Simulation summary

PBE gives PtPdSi (space group F-43m) a cell volume per atom of 17.3 Å3/atom.

As measured, unstrained ZnS (4-layer polytype, P63mc) has a volume of 19.81 Å³/atom (diffraction). LDA gives 4H-ZnS ((0001) biaxial strain, ε = +3.6%) a cell volume per atom of 19.9 Å3/atom.

Measurements on AlCl3 (C2/m) find a = 5.914, b = 10.234, c = 6.148 Å (diffraction structure refinement, on the paper's own axes). Measurements on AlCl3 (D015, C2/m) at ambient pressure find a density of 2.44 g/cm³. PBE+D3(BJ) predicts that AlCl3 (space group C2/m) (at 4 GPa) has a unit-cell parameter a of 5.769 Å, a cell parameter along the b axis of 9.985 Å, a c of 5.765 Å, a crystallographic density Dx of 2.825 g cm⁻³, an average nearest-neighbor distance of 2.299 Å and a smallest first-neighbour distance of aluminum of 2.298 Å.

PBE predicts that GdFePt (space group Imma) ((001) biaxial strain, ε = +1.2%) has a unit-cell parameter a of 5.148 Å, a cell parameter along the b axis of 5.638 Å, a c of 7.496 Å, a crystallographic density Dx of 12.46 g cm⁻³, an average nearest-neighbor distance of 2.768 Å and a smallest first-neighbour distance of gadolinium of 3.056 Å.

PBE gives Ni4Ag3In3 (space group P2/m) ((100) biaxial strain, ε = +0.75%) a calculated band gap Eg of 0.00 eV.

PBEsol gives Al6P5As (space group P-4m2) (at 4 GPa) (remark: doubtful) a total (electronic + ionic) dielectric constant of 10.5.

PBEsol predicts that MgZnSbI (space group P3m1) (on the lattice of MgZnAsI) has an average nearest-neighbor distance of 2.574 Å and a ⟨d⟩ from the Sb site to its 4 NNs of 2.548 Å.

MEAM (force field) gives Co3Cu4 (space group R-3m) a B0 of 187 GPa.

SevenNet-l3i5 (machine-learned potential) gives Zr2TiVC4 (space group Pmmm) (+2% axial strain in the [100] direction) a cell volume per atom of 11.7 Å3/atom.

LDA predicts that BN (space group Fmm2) (+2.4% biaxial strain in the (010) plane, other dimensions held) has a ΔE vs. the undeformed cell of 34.03 meV per atom and an average of the two in-plane principal stresses (tension taken as positive) of 25.19 GPa.

r2SCAN gives HfVO4 (space group P-421m) (+2% biaxial strain in the (001) plane) a net spin moment of 0.17 μ_B/atom.

PBE+U gives Gd3ZnGaS7 (space group P6_3) a cell volume per atom of 21.9 Å3/atom.